Calculated properties

orthorhombic Cu2Ge2O7Sr (Pnma)
functional: r2SCAN+U
bulk elastic modulus: 85 GPa

orthorhombic Mo2O11V2 (Pmn2_1)
functional: r2SCAN+U
bulk elastic modulus: 86 GPa

orthorhombic InPRh2 (Pmmn)
functional: r2SCAN
bulk elastic modulus: 158 GPa

rhombohedral IrLaRu3Sn6Te6 (R-3)
functional: PBEsol
bulk elastic modulus: 93 GPa

monoclinic F6Li3U (C2/m)
functional: r2SCAN+U
bulk elastic modulus: 71 GPa

rhombohedral SSeTi (R3m)
functional: r2SCAN+rVV10
bulk elastic modulus: 52 GPa

orthorhombic Na2O4PRb (Pmn2_1)
functional: r2SCAN
bulk elastic modulus: 49 GPa

hexagonal B4C3W5 (P-6m2)
functional: r2SCAN
bulk elastic modulus: 365 GPa

orthorhombic SbScTeZr (Pmma)
functional: r2SCAN+rVV10
bulk elastic modulus: 83 GPa

orthorhombic As2BiCa2Hg2K2Na2Sb (Pmn2_1)
functional: r2SCAN
bulk elastic modulus: 31 GPa

tetragonal B2BeN4Si (I-4)
functional: r2SCAN
bulk elastic modulus: 310 GPa

cubic perovskite MoO3Pb (Pm-3m)
functional: r2SCAN
bulk elastic modulus: 195 GPa

cubic Mo3Ta (Fm-3m)
functional: r2SCAN
bulk elastic modulus: 258 GPa

monoclinic ISbTe (C2/m)
functional: r2SCAN+rVV10
bulk elastic modulus: 20 GPa

Be7SiN6 (P-4m2)
functional: r2SCAN
bulk elastic modulus: 217 GPa

cubic Bi2O3 (Fd-3m)
functional: r2SCAN+rVV10
bulk elastic modulus: 41 GPa
observed: Bi2O3 (alpha, monoclinic, P21/c): bulk modulus = 85.4 GPa (powder, 300 K, high-pressure synchrotron XRD)

AgAlO2 (Pna21)
functional: r2SCAN
bulk elastic modulus: 122 GPa

tetragonal Si3Tc4V (I4/mcm)
functional: r2SCAN
bulk elastic modulus: 270 GPa

Ti3CdN (Pm-3m)
functional: PBEsol
bulk elastic modulus: 170 GPa

tetragonal Ag4Mn (I4/m)
functional: r2SCAN
bulk elastic modulus: 102 GPa

hexagonal BaO3Si (P6_3/mmc)
functional: r2SCAN
bulk elastic modulus: 108 GPa

tetragonal BeNSbTh (P4/nmm)
functional: r2SCAN
bulk elastic modulus: 78 GPa

triclinic As4O12Si3 (P1)
functional: r2SCAN+rVV10
bulk elastic modulus: 31 GPa

orthorhombic B2O6PRb (Pna2_1)
functional: r2SCAN
bulk elastic modulus: 31 GPa

LiSc2Au (F-43m)
functional: r2SCAN
bulk elastic modulus: 75 GPa

Y6Sc7Te8Se6 (R-3)
functional: r2SCAN
bulk elastic modulus: 66 GPa

cubic PoTe (Fm-3m)
functional: r2SCAN+rVV10
bulk elastic modulus: 55 GPa

orthorhombic Hf4Mo4OsTa3 (Amm2)
functional: r2SCAN
bulk elastic modulus: 201 GPa

orthorhombic CaGa2Ni (Cmcm)
functional: r2SCAN+rVV10
bulk elastic modulus: 70 GPa

V2Si3O9 (P321)
functional: r2SCAN+U
bulk elastic modulus: 122 GPa

cubic ordered Hf0.5Zr0.5Ru (Fm-3m)
functional: r2SCAN
bulk elastic modulus: 201 GPa

rhombohedral CaI3K (R3c)
functional: r2SCAN
bulk elastic modulus: 17 GPa